Calculations on Sn_Al (site 2 of 2) in Al2GaInO6 (R3) (1 of 8 replaced) with PBEsol yield an a of 5.102 angstrom, a c-axis lattice parameter of 13.50 angstrom, an average of the 6 shortest interatomic distances from the doping site of 2.121 angstrom and a lattice volume change on a per-atom basis of 3.243 %.

With PBEsol, we obtain for gallium antimonide (GaSb) (I-4m2) an a of 5.452 angstrom, a c-axis lattice parameter of 3.063 angstrom, a ρ of 6.983 g/cm^3, a mean nearest-neighbor separation of 2.832 angstrom and a smallest interatomic separation of 2.832 angstrom. When GaSb (cubic, F-43m) is measured, the density is 5.61 g/cm³.

Calculations on Sb substituting for Si in Mg2GeSiN4 (P21) (1 in 4) with PBEsol yield an a of 5.500 angstrom, a lattice parameter b of 5.164 angstrom, a c-axis lattice parameter of 6.574 angstrom, an average of the 4 shortest interatomic distances from the doping site of 2.075 angstrom and a lattice volume change on a per-atom basis of 4.260 %.

Calculations on TiHfN (Cmmm) with PBE yield an a of 7.030 angstrom, a lattice parameter b of 7.561 angstrom and a c-axis lattice parameter of 3.154 angstrom.

Calculations on N substituting for O in Li8ZrO6 (R-3) (16.7% N) with PBEsol yield an a of 5.509 angstrom, a c-axis lattice parameter of 15.58 angstrom, an average of the 7 shortest interatomic distances from the doping site of 2.117 angstrom and a lattice volume change on a per-atom basis of 2.926 %.

Calculations on Cd2Sb2Te5 (P-3m1) with PBE+D3(BJ) yield an a of 4.293 angstrom and a c-axis lattice parameter of 16.68 angstrom.

With r2SCAN+rVV10, we obtain for GST124 (GeSb2Te4) (R3m) an a of 4.241 angstrom, a c-axis lattice parameter of 42.02 angstrom, a ρ of 6.290 g/cm^3, a mean nearest-neighbor separation of 2.964 angstrom and a mean interlayer spacing ⟨d⟩ of 14.01 angstrom. As measured, GeSb2Te4 (stable, layered, R-3m) has a density of 6.467 g/cm³ (calculated from lattice parameters).

With PBEsol, we obtain for Cu2SrSb2 (P4/nmm) an a of 4.520 angstrom and a c-axis lattice parameter of 10.66 angstrom. As measured, Cu2SrSb2 (P4/nmm) has a = 4.516, c = 10.901 Å (CaBe2Ge2-type tetragonal, 300 K, powder XRD).